Formula; Symmetry; Case; expt.; Theory; Calculated band-gap energy [eV]
zinc orthovanadate (Zn3V2O8); #166; -1% biaxial strain in the (0001) plane; unstrained Zn3V2O8 (Cmce): band gap 2.96 eV (powder, UV-vis absorption edge with integrating sphere); RS-DDH; 5.10